Within hybrid DFT (HSE06), PbHfS3 (lead hafnium sulfide) (R-3) (applied [11-20]–[0001] shear of +2.25%) is found to have an average nearest-neighbour interatomic distance of 2.576 Å, a shortest center-to-vertex distance in the S coordination polyhedron of 2.511 Å and a maximum distance from S to its first-shell neighbors of 2.580 Å.
Within SevenNet-0 (machine-learned potential), AuGaSe2 (gold gallium selenide) (P-4m2) is found to have a ΔEf of -0.35 eV per atom.
Within MACE-MPA-0+D3(BJ) (machine-learned potential), C8H10Se4 (P21) (remark: without LO-TO splitting) is found to have a maximum zone-center phonon frequency (no LO-TO splitting) of 3083 cm^-1.
Within DFT (r2SCAN), Ta2Mo5 intermetallic (R-3m) (+1% (10-10) biaxial strain) is found to have a density of states N(E) averaged over approximately EF ± 0.2 eV of 0.438 states/eV per atom, an E(ε) − E(0) of 3.676 meV atom⁻¹ and a mean in-plane stress (negative in compression) of 3.886 GPa.
BaSr2CaMg4Co4Ge8 (I4/mmm) was studied in DFT-PBEsol (remark: without LO-TO splitting), where its maximum zone-center phonon frequency (no LO-TO splitting) equals 399 cm^-1.
Within HISS, SnSi4O9 (C2) is found to have a Debye temperature from elastic wave velocities of 644.6 K.
Within hybrid DFT (HSE06), PtRhNiAl3 intermetallic (P4mm) is found to have a calculated Eg of 0.00 eV.
Within DFT-PBEsol, ZnTa2O6 (zinc tantalum oxide) (P4_2/mnm) is found to have a softest optical mode frequency at q = 0 (negative if unstable) of 39.75 cm^-1, an orientationally averaged electronic relative permittivity εr,∞ of 5.694, an isotropically averaged refractive index n(λ → ∞) of 2.386 and an extraordinary minus ordinary refractive index of 0.078.
Within SevenNet-0 (machine-learned potential), Sc3Co4Hg intermetallic (R-3m) (remark: without LO-TO splitting) is found to have a maximum zone-center phonon frequency (no LO-TO splitting) of 233 cm^-1.
Experimentally, PtN2 (Pa-3) has a = 4.804 Å (synchrotron X-ray diffraction). pyrite PtN2 was studied in hybrid DFT (HSE06), where its unit-cell parameter a equals 4.783 Å, its density ρ equals 13.54 g/cm3, its average nearest-neighbour interatomic distance equals 1.632 Å, its shortest center-to-vertex distance in the N coordination polyhedron equals 1.414 Å and its maximum distance from N to its first-shell neighbors equals 1.414 Å.
Within LAK, Al7Sb5As2 (R3m) (under an applied pressure of 1.5 GPa) is found to have a calculated Eg of 1.11 eV.
Within PET-OMat-S (machine-learned potential), CrAu3 (Pm-3m) (-2% biaxial strain in the (001) plane) is found to have a volume of 17.2 A^3/atom.
Cr2AgSe4 (chromium silver selenide) (Fd-3m) (two-up, two-down spin sequence) was studied in hybrid DFT (HSE06), where its calculated Eg equals 0.00 eV.
Ba4Zr3Se10 (I4/mmm) was studied in evGW@r2SCAN, where its calculated minimum direct band gap equals 1.256 eV.
Within hybrid DFT (HSE06), Ni2V2O7 (nickel vanadium oxide) (C2/c) (remark: not the ground state) is found to have a calculated Eg of 3.50 eV.
Within r2SCAN+D3(BJ), tetragonal CHN (under an applied pressure of 2 GPa) (remark: without LO-TO splitting) is found to have a maximum zone-center phonon frequency (no LO-TO splitting) of 3189 cm^-1.